Calculated properties

[r2SCAN+rVV10] Zn3GeO4 in Cm, at 3 GPa: theoretical band gap = 0.67 eV
[PBEsol] Na2Mn2AsSb in P4mm, +2.4% uniaxial strain along [110]: net moment = 0.00 μB/atom
[HSE06@PBE] NbOBrI, sheet: electron affinity = 3.80 eV
[PBEsol] wurtzite CdSe in P63mc: lowest optical phonon at the zone centre (negative if imaginary) = 33.07 cm⁻¹
[LDA] cubic NaTaO3 in Pm-3m, +1.5% shear strain between [110] and [001]: energy relative to the unstrained cell = 0.673 meV/atom, shear stress = 1.177 GPa
[PET-OMat-S (machine-learned potential)] Ti3Nb2N5 in I4/mmm, +3% uniaxial strain along [100], other dimensions held: energy relative to the unstrained cell = 12.24 meV/atom, uniaxial stress, positive in tension = 12.30 GPa
[PBEsol+D3(BJ)] Zn2CdMg3Te6 in P3m1: theoretical band gap = 1.07 eV
[PBE0] TiZrBa2O6 in Fm-3m: theoretical band gap = 4.56 eV; vs measured: TiZrBa2O6 (alloy, Pm-3m): band gap = 3.3 eV (diffuse reflectance)
[r2SCAN] Cs4BaNi3F12 in R-3m: largest spin moment on one atom = 1.760 μB
[GFN1-xTB (tight binding)] AlGaIn2N4 in Pc, -0.8% biaxial strain in the (001) plane: energy relative to the unstrained cell = 0.992 meV/atom, mean in-plane stress, positive in tension = -1.389 GPa
[PBE] NiPdSi in F-43m: density of states within about 0.2 eV of the Fermi level = 0.607 states/eV per atom, mean Fermi velocity = 6.702 10⁵ m/s
[PBE] Ga2Al6P7N in Cm, +4.5% shear strain between [001] and [010]: mean distance to the nearest neighbour = 2.235 Å, shortest distance from Al to its first shell of neighbours = 1.953 Å
[r2SCAN] Zn2As2O7 in C2/m, +2% biaxial strain in the (010) plane: mean electron mass = 0.30 m_e
[r2SCAN+SOC] Ba10InAl10Bi in Pmm2: density of states within about 0.4 eV of the Fermi level = 0.453 states/eV per atom
[PBEsol] wurtzite AlN in P63mc, +2% uniaxial strain along [0001], other dimensions held: static permittivity = 8.9; vs measured: unstrained AlN (wurtzite, P63mc): static permittivity = 8.5 (300 K)
[AM05+U] TiNbSr2O6 in P4/mmm, -1% biaxial strain in the (001) plane: density of states within about 0.2 eV of the Fermi level = 0.188 states/eV per atom